DFT results

Task: estimate the r2SCAN+D4 result for C$_{14}$H$_{16}$Cl$_2$N$_2$O$_6$ [P-1] (+1.2% (100) biaxial strain).
Answer: theoretical band gap 1.62 eV

Q: What does HSE06 hybrid DFT give for WInO4 [Cmmm]?
A: The theoretical band gap is 0.00 eV.

Q: What does GW (G0W0 from HSE06) give for WLiRbO$_4$ [P6$_3$] (keeping the RbLiCrO$_4$ lattice)?
A: The theoretical band gap is 7.32 eV.

Q: What does GW (G0W0 from HSE06) give for FeIn$_2$BiO$_6$ [R3] (remark: not the ground state)?
A: The theoretical band gap is 3.38 eV.

Q: What does HSEsol give for Bi$_4$Au$_4$Sr [I4/m]?
A: The theoretical band gap is 0.00 eV.

Task: estimate the HSE06 hybrid DFT result for SnHfCd$_2$Cu$_4$S$_8$ [Amm2] (uniaxial strain ∥ [100]: -1.6%).
Answer: theoretical band gap 1.76 eV

Q: What does HSE06 hybrid DFT give for RhCs$_3$F$_6$ [R-3]?
A: The theoretical band gap is 4.73 eV.

Q: What does LDA (VWN) give for PoPBr [P3m1]?
A: The theoretical band gap is 0.38 eV.

Task: estimate the HSE06+D3 result for In$_3$Se$_2$S [P3m1].
Answer: theoretical band gap 1.40 eV

Task: estimate the HSE06 hybrid DFT result for Pt$_6$Hf$_2$B [Fm-3m].
Answer: theoretical band gap 0.00 eV

Task: estimate the DFT-LDA result for a nanosheet of Ge$_2$Bi$_2$S$_5$ (keeping the Ge$_2$Bi$_2$Se$_5$ lattice).
Answer: theoretical band gap 0.33 eV

In experiments on unstrained HgSe (F-43m), the band gap is 0.0 eV (zero-gap material).
Task: estimate the HSE06 hybrid DFT result for mercury selenide [P3$_2$21] (uniaxial strain ∥ [1-100]: +1.6%).
Answer: theoretical band gap 2.08 eV

Q: What does HSE12 give for Mg2In2S3Te2 [P-3m1]?
A: The theoretical band gap is 2.26 eV.

Experimentally, As2Se3 (amorphous) has an optical gap of 1.7 eV (optical absorption edge).
Task: estimate the HSE06+D3(BJ) result for arsenic triselenide [Pnma].
Answer: theoretical band gap 1.26 eV

Q: What does DFT-LDA give for Cu$_7$Rh [P-6m2] (at 5 gigapascals)?
A: The theoretical band gap is 0.00 eV.

Task: estimate the mTASK result for MgHg2S3 [Cc] (-1.2% uniaxial strain along [010]).
Answer: theoretical band gap 1.99 eV

Task: estimate the PBEsol+DMFT result for Ni$_9$Pt$_2$Co [P4/mmm].
Answer: theoretical band gap 0.00 eV

Q: What does HSE12s give for Mn$_2$BeMgTe$_4$ [R3m] (remark: not the ground state)?
A: The theoretical band gap is 2.00 eV.

Q: What does GAM give for MoW$_2$ZrSe$_3$S$_5$ [Pm] (ε = +1% along [100], all other strain components zero)?
A: The theoretical band gap is 0.00 eV.

Task: estimate the r2SCAN meta-GGA result for Pd8SbP2 [C2/m] (+0.75% biaxial strain in the (100) plane).
Answer: theoretical band gap 0.00 eV

Q: What does rMS-RPBEl give for PbHg$_3$CdSe$_5$ [Imm2]?
A: The theoretical band gap is 0.29 eV.

As measured, unstrained ZnSe (wurtzite, P63mc) has a band gap of 2.8 eV (300 K, direct).
Task: estimate the MGGAC result for 2H-zinc selenide (uniaxial strain ∥ [1-100]: -2.25%).
Answer: theoretical band gap 2.63 eV

Q: What does DFT (PBEsol) give for SnGaZnCu$_4$Mn [P4/mmm]?
A: The theoretical band gap is 0.00 eV.

Q: What does LDA+U give for SrVF6 [R-3m] (no spin)?
A: The theoretical band gap is 0.00 eV.

Task: estimate the DFT-LDA result for Al$_3$Pu [R-3m] (remark: not the ground state).
Answer: theoretical band gap 0.00 eV

Q: What does PBEsol+DMFT give for Hf2Ni2AlAs [I-42d] (-1% uniaxial strain along [001])?
A: The theoretical band gap is 0.36 eV.

Task: estimate the DFT (PBEsol) result for NiPt$_4$RuSi$_4$ [Amm2] (uniaxial strain ∥ [100]: +1%).
Answer: theoretical band gap 0.00 eV

Q: What does mBEEF give for AlVSc$_2$O$_6$ [R3]?
A: The theoretical band gap is 0.00 eV.

Task: estimate the HSE06 hybrid DFT result for Au$_2$MoNb$_2$ [I4/mmm].
Answer: theoretical band gap 0.00 eV

Task: estimate the HSE06+D3 result for C$_5$FeO$_5$ [C2/c] (at 3 gigapascals).
Answer: theoretical band gap 4.74 eV

When unstrained ZrSiO4 (I41/amd) is measured, the band gap is 7.1 eV (estimate from synchrotron-excited luminescence spectra).
Q: What does r2SCAN meta-GGA give for reidite (ZrSiO4) [I41/a] (+0.75% biaxial strain in the (110) plane)?
A: The theoretical band gap is 4.68 eV.

Q: What does DD-RSH-CAM give for CH$_5$NO$_2$ [Pc] (at 2 gigapascals)?
A: The theoretical band gap is 9.65 eV.